Formula, Space group, Case, measured, Theory, Remark, Work function Φ [eV]
Bi2GaIn (001) surface, P-4m2, thickness t = 14.2 Å, -, PBE+D4, "doubtful: the k-mesh, or the interpolation on it, may be too coarse", 4.31
IrMn3, -, "slab cut parallel to the (0001) plane, thickness t ≈ 8 Å", -, PW91, -, 4.95
NiCoSi2 (100) surface, P2_1, thickness t = 13.2 Å, -, LDA, -, 5.19
rutile MoO2, P42/mnm, "(100) surface, 9.3 Å film", "MoO2 (monoclinic distorted rutile, P21/c): work function = 5.15 eV (VLEED)", LDA, doubtful, 4.82
VHf2CN2 (010) surface, Imm2, thickness t = 6.6 Å, -, r²SCAN+rVV10, doubtful, 2.97
MoSiC2 (11-20) surface, P3m1, thickness t = 7.7 Å, -, LDA, -, 4.87
NiTiZrSi3 (010) surface, Amm2, thickness t = 7.4 Å, -, RPBE, -, 3.84
MoRu, P-6m2, "(11-20) surface, 8.3 Å film", -, LDA, -, 4.47
Os2LuSi2 (100) surface, I4/mmm, thickness t = 4.1 Å, -, GGA-PBEsol, -, 4.65
monoclinic CuF2 (001) surface, -, thickness t = 4.7 Å, -, RPBE, -, 7.28
beta-Sn3N4, P63/m, "(0001) surface, 5.2 Å film", -, GGA-PBE, -, 5.68
NiCo2Si6 (100) surface, I4/mmm, thickness t = 5.7 Å, -, GGA-PBEsol, -, 4.96